Cu2InGaO4 in P2/m, -3% uniaxial strain along [100]
functional: PBEsol+D3(BJ)
computed energy band gap: 0.70 eV

Pd2NiSn in Pmmn, on the lattice of Ag2NiSn
functional: TPSS
computed energy band gap: 0.00 eV

C2 Ge3 Si1 in P3m1, at 8 GPa
functional: r2SCAN meta-GGA
computed energy band gap: 0.00 eV

C1 Hf2 N3 Ti2 in Pmm2
functional: DFT (PBE)
lattice parameter a: 3.136 angstrom
unit-cell parameter b: 4.454 angstrom
c-axis lattice parameter: 6.251 angstrom
mass per unit volume: 9.639 g/cc
average distance from each atom to its closest neighbor: 2.185 angstrom
distance from carbon to the closest atom in its first coordination shell: 2.190 angstrom

InSe, sheet
functional: MACE-MPA-0+D3(BJ) (machine-learned potential)
mean 2D Young's modulus: 50.34 N/m

Ga1 Te1 in R3m
functional: DFT (PBE)
remark: doubtful: it includes the strain energy of another functional's geometry
energy per atom referenced to the P63/mmc structure: -0.63 meV atom⁻¹

spinel FeNi2S4, -0.5% biaxial strain in the (110) plane
functional: DFT (PBEsol)
cell volume per atom: 14.0 Å³ per atom
measured: unstrained FeNi2S4 (Fd-3m): volume = 15.14 Å³/atom (diffraction)

Al1 In1 O5 Zn2 in P63/mmc, -1% biaxial strain in the (0001) plane
functional: DFT (PBEsol)
lowest optical phonon frequency at Γ (imaginary shown as negative): 37.53 cm^-1
average electronic part of the relative permittivity: 4.229
direction-averaged n(0): 2.057
refractive index difference ne − no: -0.018